{"formula": "tetragonal Cu2 Pd5 Pt1", "sg": "I4/mmm", "xc": "r2SCAN+SOC", "V/N [Å^3/atom]": 14.1}
{"formula": "tetragonal Cu1 In1 Si1 Te4", "sg": "I4̄", "xc": "PBEsol+D3(BJ)", "V/N [Å^3/atom]": 28.5}
{"formula": "tetragonal Pb2 S1 Te1", "sg": "I4̄2d", "xc": "r²SCAN", "V/N [Å^3/atom]": 41.5}
{"formula": "Ni2CuGa4", "sg": "I4/mmm", "xc": "SevenNet-l3i5 (machine-learned potential)", "V/N [Å^3/atom]": 14.0}
{"formula": "WNi2", "sg": "P6/mmm", "xc": "HSE06", "V/N [Å^3/atom]": 12.0}
{"formula": "cubic Mo2 Ta1", "sg": "Fd3̄m", "xc": "AM05", "V/N [Å^3/atom]": 16.5}
{"formula": "monoclinic C4 Ge3 Pb1", "sg": "Pm", "xc": "LDA", "V/N [Å^3/atom]": 14.3}
{"formula": "tetragonal Mg1 Ti2", "sg": "I4/mmm", "xc": "HSE06", "V/N [Å^3/atom]": 18.8}
{"formula": "YSF", "sg": "Pnma", "case": "-1% biaxial strain in the (001) plane", "xc": "r²SCAN", "V/N [Å^3/atom]": 20.2, "experiment": "unstrained YSF (P63/mmc): volume 19.75 Å³/atom (diffraction)"}
{"formula": "Cd3HgSb4As2P2", "sg": "Cm", "xc": "HSE06", "V/N [Å^3/atom]": 24.6}
{"formula": "trigonal As1 O6 Sn1 V1", "sg": "P312", "xc": "r²SCAN", "remark": "not the ground state", "V/N [Å^3/atom]": 10.4}
{"formula": "rhombohedral Ge1 Sb1 Sc1 Se4", "sg": "R3m", "xc": "r2SCAN+rVV10", "V/N [Å^3/atom]": 25.0}
{"formula": "cubic Cl6 Cs2 Rb1 Rh1", "sg": "Fm3̄m", "xc": "WC", "V/N [Å^3/atom]": 30.0}
{"formula": "monoclinic As2 Mo1", "sg": "C2/m", "case": "started as C2/m", "xc": "r²SCAN", "V/N [Å^3/atom]": 17.0, "experiment": "As2 Mo1 (C2): volume 16.77 Å³/atom (diffraction)"}
{"formula": "orthorhombic Ba1 N3 V1", "sg": "Cmcm", "xc": "BLYP", "V/N [Å^3/atom]": 16.8}
{"formula": "monoclinic H4 Sn1", "sg": "C2/c", "case": "at 1 GPa", "xc": "optPBE-vdW", "V/N [Å^3/atom]": 14.1}
{"formula": "tetragonal Ba1 Cu2 P2", "sg": "P4/nmm", "xc": "PBEsol", "V/N [Å^3/atom]": 17.4}
{"formula": "rhombohedral Ba3 Bi2 Ca3 H3 Sb1", "sg": "R32", "case": "at 4 GPa", "xc": "MACE-MPA-0 (machine-learned potential)", "V/N [Å^3/atom]": 26.6}
{"formula": "cubic Co1 Ru1 Ta6", "sg": "Pm3̄", "xc": "PET-OMat-S (machine-learned potential)", "V/N [Å^3/atom]": 16.8}
{"formula": "trigonal Cu2 Ga1 O4 Sc1", "sg": "P3̄m1", "case": "+2.25% biaxial strain in the (0001) plane", "xc": "r²SCAN", "V/N [Å^3/atom]": 12.3}
{"formula": "tetragonal Ca1 F4 Sn1", "sg": "P4/mmm", "xc": "SCAN+rVV10", "V/N [Å^3/atom]": 14.7}
{"formula": "Sr2SnO4", "sg": "P21/m", "case": "at 4 GPa", "xc": "MACE-MPA-0 (machine-learned potential)", "V/N [Å^3/atom]": 17.2}
{"formula": "cubic B1 C1 Gd2 Rh6", "sg": "Fm3̄m", "xc": "MACE-MPA-0 (machine-learned potential)", "V/N [Å^3/atom]": 14.9}
{"formula": "GeP", "sg": "P-3m1", "xc": "rev-vdW-DF2", "V/N [Å^3/atom]": 20.3, "experiment": "GeP (C2/m): volume 20.75 Å³/atom (90 K, diffraction)"}
{"formula": "monoclinic Cd1 F8 Hg3", "sg": "Pm", "xc": "PBEsol", "V/N [Å^3/atom]": 12.8}
{"formula": "monoclinic Mo1 V3", "sg": "C2/m", "xc": "PBEsol", "V/N [Å^3/atom]": 13.5}
{"formula": "tetragonal Sb2 Sn2 Ti1 Zr1", "sg": "P4mm", "xc": "LDA", "V/N [Å^3/atom]": 21.7}
{"formula": "trigonal Hf1 Mo1 N2", "sg": "P312", "xc": "r2SCAN-L", "V/N [Å^3/atom]": 11.0}
{"formula": "orthorhombic Se2 Si1", "sg": "Ibam", "case": "at 6 GPa", "xc": "rVV10", "V/N [Å^3/atom]": 23.0, "experiment": "Se2 Si1 (Ibam) at ambient pressure: volume 28.28 Å³/atom (diffraction)"}
{"formula": "Cd5S2Se3", "sg": "R-3m", "xc": "PET-OMAD-S (machine-learned potential)", "V/N [Å^3/atom]": 21.3}
{"formula": "tetragonal B1 La1 Pt1 Rh2", "sg": "P4/mmm", "xc": "PET-OMat-S (machine-learned potential)", "V/N [Å^3/atom]": 16.1}
{"formula": "monoclinic Hf1 Se12 Sn5", "sg": "C2", "xc": "SG4", "remark": "doubtful: it relaxed to a cell whose proportions differ from the given one's by over 8%", "V/N [Å^3/atom]": 36.0}